DFT results

Crystal; Symmetry; Theory; Result; lab value
Mg2NF; I41/amd, no. 141; Boltzmann equation in r2SCAN; "wave-like tunneling fraction of the lattice thermal conductivity at 300 K from the Boltzmann transport equation with r2SCAN 3.72 %; κ_ph anisotropy ratio (max/min, 300 K, r2SCAN-BTE) 1.45; minimum principal component of κ_ph(300 K) from the BTE at the r²SCAN level 10.97 W m-1 K-1; average phonon linewidth-to-frequency ratio at 300 K from the Boltzmann transport equation with r2SCAN 1.98 %; direction-averaged lattice contribution to the thermal conductivity at 300 K from Boltzmann transport theory at the r2SCAN level 14.28 W m-1 K-1; isotropically averaged lattice contribution to the thermal conductivity for a crystallite size of 20 nm at 300 K (DFT, r2SCAN) 5.38 W m-1 K-1"; -
Cd2GeTe4; I-4, no. 82; Boltzmann equation in r2SCAN+rVV10; "wave-like tunneling fraction of the lattice thermal conductivity at 300 K from the Boltzmann transport equation with r2SCAN 1.56 %; κ_ph anisotropy ratio (max/min, 300 K, r2SCAN-BTE) 1.82; minimum principal component of κ_ph(300 K) from the BTE at the r²SCAN level 1.73 W m-1 K-1; average phonon linewidth-to-frequency ratio at 300 K from the Boltzmann transport equation with r2SCAN 1.24 %; average lattice thermal conductivity at 300 K (r2SCAN+rVV10) 2.68 W m-1 K-1"; -
ordered InSb0.25P0.75; Amm2, no. 38; Boltzmann equation in r2SCAN+rVV10; "wave-like tunneling fraction of the lattice thermal conductivity at 300 K from the Boltzmann transport equation with r2SCAN 0.30 %; average phonon linewidth-to-frequency ratio at 300 K from the Boltzmann transport equation with r2SCAN 0.61 %"; -
hexagonal zinc metatitanate; -; Boltzmann equation in r2SCAN; "wave-like tunneling fraction of the lattice thermal conductivity at 300 K from the Boltzmann transport equation with r2SCAN 9.24 %; ratio of the largest to the smallest principal lattice thermal conductivity at 300 K calculated with r2SCAN 1.23; κ_lat along the lowest-conductivity axis (T = 300 K, r²SCAN) 5.23 W m-1 K-1; average frequency-normalised phonon broadening at 300 K at the r2SCAN level 3.2 %; direction-averaged lattice contribution to the thermal conductivity at 300 K from Boltzmann transport theory at the r2SCAN level 6.04 W m-1 K-1"; -
MgTe (magnesium telluride); F-43m, no. 216; Boltzmann equation in r2SCAN; "wave-like tunneling fraction of the lattice thermal conductivity at 300 K from the Boltzmann transport equation with r2SCAN 0.64 %; κ_ph anisotropy ratio (max/min, 300 K, r2SCAN-BTE) 1.00; minimum principal component of κ_ph(300 K) from the BTE at the r²SCAN level 18.13 W m-1 K-1; average phonon linewidth-to-frequency ratio at 300 K from the Boltzmann transport equation with r2SCAN 0.78 %; isotropic average of the lattice thermal conductivity at 300 K at the r2SCAN level 18.1 W m-1 K-1"; -
ScInTe3; Cmc21; Boltzmann equation in r2SCAN+rVV10; "wave-like tunneling fraction of the lattice thermal conductivity at 300 K from the Boltzmann transport equation with r2SCAN 2.34 %; minimum principal component of κ_ph(300 K) from the BTE at the r²SCAN level 0.64 W m-1 K-1; average phonon linewidth-to-frequency ratio at 300 K from the Boltzmann transport equation with r2SCAN 1.71 %; direction-averaged lattice contribution to the thermal conductivity at 300 K from Boltzmann transport theory at the r2SCAN level 2.56 W m-1 K-1"; -
Os2Sn3; Pbcn; Boltzmann equation in r2SCAN; "wave-like tunneling fraction of the lattice thermal conductivity at 300 K from the Boltzmann transport equation with r2SCAN 17.57 %; κ_ph anisotropy ratio (max/min, 300 K, r2SCAN-BTE) 1.21; minimum principal component of κ_ph(300 K) from the BTE at the r²SCAN level 1.86 W m-1 K-1; average phonon linewidth-to-frequency ratio at 300 K from the Boltzmann transport equation with r2SCAN 1.38 %; isotropic average of the lattice thermal conductivity at 300 K at the r2SCAN level 2.05 W m-1 K-1"; -
BaPo (barium polonide); Fm-3m, no. 225; Boltzmann equation in r2SCAN; "wave-like tunneling fraction of the lattice thermal conductivity at 300 K from the Boltzmann transport equation with r2SCAN 0.71 %; κ_ph anisotropy ratio (max/min, 300 K, r2SCAN-BTE) 1.00; minimum principal component of κ_ph(300 K) from the BTE at the r²SCAN level 5.60 W m-1 K-1; average phonon linewidth-to-frequency ratio at 300 K from the Boltzmann transport equation with r2SCAN 1.10 %; direction-averaged lattice contribution to the thermal conductivity at 300 K from Boltzmann transport theory at the r2SCAN level 5.60 W m-1 K-1; isotropically averaged lattice contribution to the thermal conductivity for a crystallite size of 50 nm at 300 K (DFT, r2SCAN) 3.2 W m-1 K-1"; -
Cu2MgGeTe4; I-42m, no. 121; Boltzmann equation in r2SCAN; "wave-like tunneling fraction of the lattice thermal conductivity at 300 K from the Boltzmann transport equation with r2SCAN 1.29 %; κ_ph anisotropy ratio (max/min, 300 K, r2SCAN-BTE) 1.23; κ_lat along the lowest-conductivity axis (T = 300 K, r²SCAN) 5.51 W m-1 K-1; average phonon linewidth-to-frequency ratio at 300 K from the Boltzmann transport equation with r2SCAN 1.40 %; direction-averaged lattice contribution to the thermal conductivity at 300 K from Boltzmann transport theory at the r2SCAN level 6.38 W m-1 K-1"; -
Bi2Si3O9; P63/m, no. 176; Boltzmann equation in r2SCAN; "wave-like tunneling fraction of the lattice thermal conductivity at 300 K from the Boltzmann transport equation with r2SCAN 10.88 %; κ_ph anisotropy ratio (max/min, 300 K, r2SCAN-BTE) 1.12; minimum principal component of κ_ph(300 K) from the BTE at the r²SCAN level 2.49 W m-1 K-1; average frequency-normalised phonon broadening at 300 K at the r2SCAN level 2.2 %; direction-averaged lattice contribution to the thermal conductivity at 300 K from Boltzmann transport theory at the r2SCAN level 2.69 W m-1 K-1"; -
Ga4GeSb2Te; I-42m; Boltzmann equation in r2SCAN+rVV10; "wave-like tunneling fraction of the lattice thermal conductivity at 300 K from the Boltzmann transport equation with r2SCAN 0.77 %; κ_ph anisotropy ratio (max/min, 300 K, r2SCAN-BTE) 1.14; minimum principal component of κ_ph(300 K) from the BTE at the r²SCAN level 12.35 W m-1 K-1; average phonon linewidth-to-frequency ratio at 300 K from the Boltzmann transport equation with r2SCAN 0.76 %; average lattice thermal conductivity at 300 K (r2SCAN+rVV10) 13.47 W m-1 K-1"; -
Zn2SnGeAs4; I-4; Boltzmann equation in r2SCAN; "wave-like tunneling fraction of the lattice thermal conductivity at 300 K from the Boltzmann transport equation with r2SCAN 0.76 %; κ_ph anisotropy ratio (max/min, 300 K, r2SCAN-BTE) 1.04; minimum principal component of κ_ph(300 K) from the BTE at the r²SCAN level 15.49 W m-1 K-1; average phonon linewidth-to-frequency ratio at 300 K from the Boltzmann transport equation with r2SCAN 0.87 %; isotropic average of the lattice thermal conductivity at 300 K at the r2SCAN level 15.7 W m-1 K-1"; -
Sn(SO4)2; C2/c; Boltzmann equation in r2SCAN+rVV10; "wave-like tunneling fraction of the lattice thermal conductivity at 300 K from the Boltzmann transport equation with r2SCAN 14.65 %; κ_ph anisotropy ratio (max/min, 300 K, r2SCAN-BTE) 3.46; minimum principal component of κ_ph(300 K) from the BTE at the r²SCAN level 0.78 W m-1 K-1; average phonon linewidth-to-frequency ratio at 300 K from the Boltzmann transport equation with r2SCAN 3.56 %; average lattice thermal conductivity at 300 K (r2SCAN+rVV10) 1.47 W m-1 K-1"; -
CdInPS; R3m, no. 160; Boltzmann equation in r2SCAN; "wave-like tunneling fraction of the lattice thermal conductivity at 300 K from the Boltzmann transport equation with r2SCAN 0.00 %; κ_ph anisotropy ratio (max/min, 300 K, r2SCAN-BTE) 1.07; minimum principal component of κ_ph(300 K) from the BTE at the r²SCAN level 17.74 W m-1 K-1; average phonon linewidth-to-frequency ratio at 300 K from the Boltzmann transport equation with r2SCAN 0.60 %; isotropic average of the lattice thermal conductivity at 300 K at the r2SCAN level 18.5 W m-1 K-1"; -
ZnAlSbTe; R3m, no. 160; Boltzmann equation in r2SCAN+rVV10; "wave-like tunneling fraction of the lattice thermal conductivity at 300 K from the Boltzmann transport equation with r2SCAN 0.00 %; κ_ph anisotropy ratio (max/min, 300 K, r2SCAN-BTE) 1.11; minimum principal component of κ_ph(300 K) from the BTE at the r²SCAN level 15.23 W m-1 K-1; average phonon linewidth-to-frequency ratio at 300 K from the Boltzmann transport equation with r2SCAN 0.70 %; average lattice thermal conductivity at 300 K (r2SCAN+rVV10) 16.3 W m-1 K-1"; -
CaSb2Te4; R-3m; Boltzmann equation in r2SCAN+rVV10; "wave-like tunneling fraction of the lattice thermal conductivity at 300 K from the Boltzmann transport equation with r2SCAN 6.22 %; κ_ph anisotropy ratio (max/min, 300 K, r2SCAN-BTE) 3.09; minimum principal component of κ_ph(300 K) from the BTE at the r²SCAN level 0.87 W m-1 K-1; average phonon linewidth-to-frequency ratio at 300 K from the Boltzmann transport equation with r2SCAN 1.89 %; direction-averaged lattice contribution to the thermal conductivity at 300 K from Boltzmann transport theory at the r2SCAN level 2.07 W m-1 K-1"; -
γ-orthorhombic boron; -; Boltzmann equation in r2SCAN; "wave-like tunneling fraction of the lattice thermal conductivity at 300 K from the Boltzmann transport equation with r2SCAN 1.31 %; κ_ph anisotropy ratio (max/min, 300 K, r2SCAN-BTE) 2.22; minimum principal component of κ_ph(300 K) from the BTE at the r²SCAN level 27.88 W m-1 K-1; average phonon linewidth-to-frequency ratio at 300 K from the Boltzmann transport equation with r2SCAN 0.58 %; direction-averaged lattice contribution to the thermal conductivity at 300 K from Boltzmann transport theory at the r2SCAN level 42.98 W m-1 K-1"; B (β-B, R-3m): thermal conductivity 27 W/(m K)
orthorhombic strontium stannate; Pnma, no. 62; Boltzmann equation in r2SCAN; "wave-like tunneling fraction of the lattice thermal conductivity at 300 K from the Boltzmann transport equation with r2SCAN 9.51 %; κ_ph anisotropy ratio (max/min, 300 K, r2SCAN-BTE) 1.06; minimum principal component of κ_ph(300 K) from the BTE at the r²SCAN level 4.71 W m-1 K-1; average phonon linewidth-to-frequency ratio at 300 K from the Boltzmann transport equation with r2SCAN 2.64 %; direction-averaged lattice contribution to the thermal conductivity at 300 K from Boltzmann transport theory at the r2SCAN level 4.87 W m-1 K-1; isotropically averaged lattice contribution to the thermal conductivity for a crystallite size of 20 nm at 300 K (DFT, r2SCAN) 2.56 W m-1 K-1"; thermal conductivity 4.5 W/(m K) (polycrystal, 295 K)
Th2N2S; P-3m1; Boltzmann equation in r2SCAN+rVV10; "wave-like tunneling fraction of the lattice thermal conductivity at 300 K from the Boltzmann transport equation with r2SCAN 0.29 %; κ_ph anisotropy ratio (max/min, 300 K, r2SCAN-BTE) 1.85; minimum principal component of κ_ph(300 K) from the BTE at the r²SCAN level 12.60 W m-1 K-1; average phonon linewidth-to-frequency ratio at 300 K from the Boltzmann transport equation with r2SCAN 0.68 %; direction-averaged lattice contribution to the thermal conductivity at 300 K from Boltzmann transport theory at the r2SCAN level 19.74 W m-1 K-1"; -
LiNbN2; Pnma, no. 62; Boltzmann equation in r2SCAN; "wave-like tunneling fraction of the lattice thermal conductivity at 300 K from the Boltzmann transport equation with r2SCAN 4.38 %; κ_ph anisotropy ratio (max/min, 300 K, r2SCAN-BTE) 2.38; κ_lat along the lowest-conductivity axis (T = 300 K, r²SCAN) 5.78 W m-1 K-1; average phonon linewidth-to-frequency ratio at 300 K from the Boltzmann transport equation with r2SCAN 2.16 %; direction-averaged lattice contribution to the thermal conductivity at 300 K from Boltzmann transport theory at the r2SCAN level 8.86 W m-1 K-1"; -
Al2Te2Se; Imm2, no. 44; Boltzmann equation in r2SCAN+rVV10; "wave-like tunneling fraction of the lattice thermal conductivity at 300 K from the Boltzmann transport equation with r2SCAN 0.81 %; κ_ph anisotropy ratio (max/min, 300 K, r2SCAN-BTE) 2.13; minimum principal component of κ_ph(300 K) from the BTE at the r²SCAN level 4.54 W m-1 K-1; average phonon linewidth-to-frequency ratio at 300 K from the Boltzmann transport equation with r2SCAN 0.81 %; direction-averaged lattice contribution to the thermal conductivity at 300 K from Boltzmann transport theory at the r2SCAN level 6.78 W m-1 K-1"; -
BaHfN2; P4/nmm; Boltzmann equation in r2SCAN; "wave-like tunneling fraction of the lattice thermal conductivity at 300 K from the Boltzmann transport equation with r2SCAN 2.93 %; κ_ph anisotropy ratio (max/min, 300 K, r2SCAN-BTE) 1.80; κ_lat along the lowest-conductivity axis (T = 300 K, r²SCAN) 4.21 W m-1 K-1; average phonon linewidth-to-frequency ratio at 300 K from the Boltzmann transport equation with r2SCAN 1.72 %; direction-averaged lattice contribution to the thermal conductivity at 300 K from Boltzmann transport theory at the r2SCAN level 6.44 W m-1 K-1"; -
Al2BiP; I-42d, no. 122; Boltzmann equation in r2SCAN+rVV10; "wave-like tunneling fraction of the lattice thermal conductivity at 300 K from the Boltzmann transport equation with r2SCAN 0.43 %; κ_ph anisotropy ratio (max/min, 300 K, r2SCAN-BTE) 1.18; minimum principal component of κ_ph(300 K) from the BTE at the r²SCAN level 20.39 W m-1 K-1; r2SCAN+vdW average phonon linewidth-to-frequency ratio at 300 K 0.6 %; direction-averaged lattice contribution to the thermal conductivity at 300 K from Boltzmann transport theory at the r2SCAN level 22.87 W m-1 K-1"; -
BaCuSiTe3; Pc, no. 7; Boltzmann equation in r2SCAN+rVV10; "wave-like tunneling fraction of the lattice thermal conductivity at 300 K from the Boltzmann transport equation with r2SCAN 28.09 %; κ_ph anisotropy ratio (max/min, 300 K, r2SCAN-BTE) 1.07; minimum principal component of κ_ph(300 K) from the BTE at the r²SCAN level 0.47 W m-1 K-1; average phonon linewidth-to-frequency ratio at 300 K from the Boltzmann transport equation with r2SCAN 4.09 %; direction-averaged lattice contribution to the thermal conductivity at 300 K from Boltzmann transport theory at the r2SCAN level 0.48 W m-1 K-1"; -